Task: estimate the DFT-PBE result for the (110) surface of CaV2O6 (C2/m) (6.9 Å film).
Answer: E$_{surf}$ 0.4 J/m2

Q: What does DFT-r2SCAN give for Al$_{2}$GaInSb$_{4}$ (P-42m)?
A: The mass density is 4.905 g/cm3, the average nearest-neighbor distance is 2.695 Å, the lattice parameter a is 6.268 Å, the c-axis length is 6.251 Å, the mean interatomic distance between aluminum and its 4 nearest neighbouring atoms is 2.686 Å and the mean interatomic distance between gallium and its 4 nearest neighbouring atoms is 2.678 Å.

Q: What does DFT-PBEsol give for substitutional bismuth on the germanium site in GeSi$_{2}$Sn (P3m1) (1 out of 9)?
A: The substitutional energy is 1.2 eV.

Task: estimate the revPBE result for neutral sulfur on the platinum site in a sheet of PtS$_{2}$ (calculated in a cell of 36 atoms).
Answer: IP 5.5 eV

Task: estimate the DFT-PBE result for a (100)-oriented surface of tetragonal CeCu₂SiGe (I4mm) (film 4.1 angstroms in thickness) (remark: doubtful).
Answer: separation of the film's two opposite outermost atomic planes 2.592 Å

Task: estimate the SevenNet-l3i5 (machine-learned potential) result for BiLi$_{2}$NbO$_{6}$ (R-3).
Answer: modulus of rigidity (Hill average) 64.57 GPa, Young's modulus (Voigt–Reuss–Hill average) 164.4 GPa, C$_{11}$ 210.4 GPa, C$_{12}$ 67.61 GPa, C$_{13}$ 87.42 GPa and C$_{33}$ 181.3 GPa

Q: What does DFT-PBEsol give for the (100) surface of Zr2N (P42/mnm) (13.4 Å film)?
A: The average nearest-neighbor distance is 2.228 Å, the separation of the film's two opposite outermost atomic planes is 12.41 Å and the minimum nearest-neighbour distance is 2.126 Å.

Task: estimate the SevenNet-l3i5+D3(BJ) (machine-learned potential) result for a neutral gallium-site vacancy (site 2 of 6) in AlAs$_{7}$Ga$_{6}$ (Cm) (pure-element reservoirs, 42-atom supercell).
Answer: formation energy E$_{f}$ 2.3 eV

Q: What does DFT-r2SCAN give for the CdHgS$_{5}$Zn$_{3}$ (11-20) surface (R3m) (5.9 Å thick film) (remark: doubtful: it includes the strain energy of another functional's geometry)?
A: The E$_{surf}$ is 0.4 J/m2.

Q: What does PBE+D3 give for a neutral selenium-site vacancy (3-fold site) in Sb$_{2}$Se$_{2}$Te (R3m) (referenced to the elemental phases, 35 atoms per supercell, biaxial ε$_{∥}$ = +3% in (0001)) (remark: doubtful)?
A: The formation energy E$_{f}$ is 1.7 eV.

Task: estimate the DFT-PBEsol result for substitutional mercury on the indium site in GaInPSb (P3m1) (1 out of 9).
Answer: density of states N(E) averaged over approximately E$_{F}$ ± 0.4 eV 0.194 states/eV per atom

Task: estimate the r2SCAN+rVV10 result for a nanosheet of C (R-3m) (4-layer) (remark: doubtful).
Answer: work function 4.3 eV
Experimentally, C (graphene, P63/mmc) has a work function of 4.34 eV (monolayer, film).

Q: What does DFT-PBEsol give for a (101) film of MnFe (about 8 Å thick ({111} on the underlying cubic axes), with Co for the outermost Mn) (remark: doubtful: the cells may be in different spin or electronic states, so their differences needn't come from the stated change)?
A: The average nearest-neighbor distance is 2.392 Å, the vertical height h between the lowest and highest atoms is 5.938 Å and the nearest-neighbor distance between a substituted site and the rest of the film is 2.410 Å.

Task: estimate the PET-MAD-S 1.6+D3(BJ) (machine-learned potential) result for the AsPSnZn (010) surface (Cc) (4.1 Å thick film).
Answer: E$_{surf}$ 0.8 J/m2

Q: What does PBE0@PBE give for MgO$_{4}$Zn$_{3}$ (Cm)?
A: The theoretical E$_{g}$ (direct) is 3.880 eV.
In experiments on MgO4Zn3 (alloy, P63mc), the band gap is 3.83 eV (film, optical absorption).

Task: estimate the rSCAN result for Cs$_{3}$IO (P6$_{3}$/mmc).
Answer: average electron effective mass 0.35 m₀

Q: What does MACE-MPA-0 (machine-learned potential) give for a neutral Sn vacancy in Ge5Sn (P2/m) (24-atom cell, Ge-rich)?
A: The formation energy E$_{f}$ is 1.8 eV.

Q: What does DFT-PBEsol give for the (11-20) surface of NiCu (P-6m2) (4.9 Å film)?
A: The density of states N(E) averaged over approximately E$_{F}$ ± 0.2 eV is 1.233 states/eV per atom.

Task: estimate the DFT-PBEsol result for Ge$_{6}$SiSn (Pm).
Answer: mass density 5.071 g/cm3, average nearest-neighbor distance 2.463 Å, lattice parameter a 6.689 Å, b-axis lattice constant 4.050 Å, c-axis length 7.041 Å and β angle of the conventional unit cell 90.01 degrees

Q: What does DFT-r2SCAN give for a (100)-oriented slab of Al$_{2}$Cu (ca. 9 Å thick)?
A: The theoretical band gap is 0.0 eV.

Q: What does DFT-PBE give for substitutional phosphorus on the tellurium site (3-fold site) in a sheet of Sb$_{2}$Te$_{3}$ (8.33% P substitution)?
A: The vertical height h between the lowest and highest atoms is 7.516 Å, the average distance from the impurity site to the 3 nearest atoms is 2.654 Å and the per-atom area change ΔA/A$_{0}$ is -2.989 %.

Task: estimate the HSE06+D3(BJ) result for the α-quartz O$_{2}$Si (0001) surface (12.7 Å thick film).
Answer: IP 9.6 eV
Measurements on O2Si (amorphous) find an ionisation energy of 9.4 eV.

Q: What does DFT (LDA) give for GeSi$_{4}$Sn (Imm2)?
A: The hole effective mass m$_{h}$* harmonically averaged over directions is 0.158 m₀.

Q: What does RPBE give for Bi substituting for Te (site 2 of 3) in Cd5HgS3Te3 (P3m1) (16.7% Bi)?
A: The theoretical highest occupied to lowest unoccupied eigenvalue gap is 0.000 eV.

Task: estimate the SevenNet-l3i5 (machine-learned potential) result for Pt2Mo-type MoNi$_{2}$.
Answer: volume per atom 12 Å^3/atom

Q: What does PBE0@PBE give for an atomically thin sheet of Al₄Te₂SeS?
A: The CBM depth below vacuum is 3.4 eV.

Q: What does revPBE+D3 give for a nanosheet of GeS$_{2}$SnTe$_{2}$ (remark: doubtful)?
A: The work function is 5.0 eV.

Q: What does PW91 give for neutral scandium on the yttrium site in InN$_{5}$Sc$_{2}$Y$_{2}$ (C2/m) (pure-element reservoirs, 30-atom supercell) (remark: doubtful: it includes the strain energy of another functional's geometry)?
A: The formation energy E$_{f}$ is -0.5 eV.

Task: estimate the revPBE result for substitutional arsenic on the sulfur site (site 4 of 4) in IrS$_{2}$ (Pnma) (1 out of 32) (remark: doubtful: it includes the strain energy of another functional's geometry).
Answer: substitutional energy 1.0 eV

Q: What does DFT-PBE give for α-GeSe (Pnma) (remark: doubtful)?
A: The hole effective mass m$_{h}$* harmonically averaged over directions is 0.322 m₀.

Q: What does DFT-r2SCAN give for the FeB-type HfSi (100) surface (Pnma) (6.9 Å thick film) (remark: doubtful: it includes the strain energy of another functional's geometry)?
A: The E$_{surf}$ is 2.5 J/m2.

Task: estimate the MACE-MPA-0 (machine-learned potential) result for substitutional silver on the sodium site in Be$_{2}$Na$_{2}$O$_{3}$ (P2$_{1}$/c) (1 out of 8).
Answer: substitutional energy 2.9 eV